Computed values

At the HSE level, tetragonal Be2P4SiSn in I-4, #82 shows a volume of 18.1 Å³/atom.
At the r2SCAN+DMFT at 600 K with a fixed double counting level, cubic B6Co21Mn2 in Fm-3m, #225 shows a resistivity's change with a tenth of the assumed scattering rate of 13 %, a paramagnet's power factor at 600 K by DMFT of 0.3 μW/(cm K²) and a paramagnet's electronic thermal conductivity at 600 K by DMFT of 18.0 W/(m K).
At the r²SCAN level, SrPtZn in Pnma shows an energy of formation of -0.78 eV/atom.
According to r²SCAN, orthorhombic CEu2Ni2Si in Immm, #71 has a density of 7.10 g/cm³, an energy above competing phases of 28 meV/atom, a cohesive energy of 4.75 eV/atom and a states at Fermi level of 0.71 per eV per atom.
According to Boltzmann equation in r2SCAN, monoclinic MnO3Sc in P2_1/c, #14 (remark: without scattering by spins) has a ratio of the best direction's lattice thermal conductivity to the worst's at 300 K by the Boltzmann equation in r2SCAN of 1.43, a lattice thermal conductivity in its worst direction at 300 K by the Boltzmann equation in r2SCAN of 2.52 W/(m K) and a mean lattice thermal conductivity in r2SCAN at 300 K of 3.16 W/(m K).
According to r²SCAN, monoclinic O8SnTi3 in P2, #3 has a bulk modulus of 217 GPa.
According to r²SCAN, TmBiO3 in R3c has a volume of 15.3 Å³/atom.
Experiment gives NiSi (P213) a bulk modulus of 161 GPa (powder, diamond anvil cell XRD at room temperature). According to r²SCAN, B20 NiSi in P2_13, #198 has a bulk modulus of 204 GPa.